With r2SCAN meta-GGA, we obtain for rock-salt TiN (Fm-3m) a G of 202 GPa, a Young's modulus of elasticity of 495 GPa, a Poisson's ratio (μ) of 0.22, a volumetric mass density of 5.42 g/cm³, an inverse volume compressibility of 298 GPa and an elastic anisotropy index Aᵁ of 0.11. Experiment gives TiN (Fm-3m) a shear modulus of 210 GPa (polycrystal, 298 K), a Young's modulus of 440 GPa, a Poisson's ratio of 0.22, a density of 5.43 g/cm³ (theoretical (fully dense) value) and a bulk modulus of 325 GPa (cubic). Calculations on zinc-blende InSb with r2SCAN+rVV10 yield a G of 22.5 GPa, a Young's modulus of elasticity of 57.9 GPa, a Poisson's ratio (μ) of 0.29, a volumetric mass density of 5.67 g/cm³, an inverse volume compressibility of 45.7 GPa and an elastic anisotropy index Aᵁ of 0.60. Experiment gives InSb (F-43m) a shear modulus of 22.1 GPa (isotropic average of measured elastic constants), a Young's modulus of 61.9 GPa (zincblende, isotropic polycrystal average), a Poisson's ratio of 0.27 (sphalerite), a density of 5.775 g/cm³ (cubic, 300 K) and a bulk modulus of 46.2 GPa. With r2SCAN meta-GGA, we obtain for tetragonal ordered Mg3In0.8Ga0.2 (P4/mmm) a G of 23.6 GPa, a Young's modulus of elasticity of 60.2 GPa, a Poisson's ratio (μ) of 0.28, a volumetric mass density of 3.40 g/cm³, an inverse volume compressibility of 44.9 GPa and an elastic anisotropy index Aᵁ of 0.07. With r2SCAN meta-GGA, we obtain for cubic MgPd2Cu (Fm-3m) a G of 53.7 GPa, a Young's modulus of elasticity of 142 GPa, a Poisson's ratio (μ) of 0.33, a volumetric mass density of 8.78 g/cm³, an inverse volume compressibility of 137 GPa and an elastic anisotropy index Aᵁ of 1.7. Calculations on hexagonal CaPd3Ge2 (P6/mmm) with r2SCAN meta-GGA yield a G of 46.4 GPa, a Young's modulus of elasticity of 123 GPa, a Poisson's ratio (μ) of 0.32, a volumetric mass density of 7.72 g/cm³, an inverse volume compressibility of 114 GPa and an elastic anisotropy index Aᵁ of 0.22. With r2SCAN meta-GGA, we obtain for Zr5Zn (C2/m) a G of 34.8 GPa, a Young's modulus of elasticity of 93.1 GPa, a Poisson's ratio (μ) of 0.34, a volumetric mass density of 6.73 g/cm³, an inverse volume compressibility of 94.0 GPa and an elastic anisotropy index Aᵁ of 1.4. With r2SCAN+rVV10, we obtain for NiSnBi (R-3m) a G of 18.3 GPa, a Young's modulus of elasticity of 49.7 GPa, a Poisson's ratio (μ) of 0.35, a volumetric mass density of 9.38 g/cm³, an inverse volume compressibility of 53.2 GPa and an elastic anisotropy index Aᵁ of 2.6. With r2SCAN meta-GGA, we obtain for triclinic Ti13S24 (P-1) a G of 35.6 GPa, a Young's modulus of elasticity of 85.1 GPa, a Poisson's ratio (μ) of 0.19, a volumetric mass density of 3.24 g/cm³, an inverse volume compressibility of 40.2 GPa and an elastic anisotropy index Aᵁ of 1.7.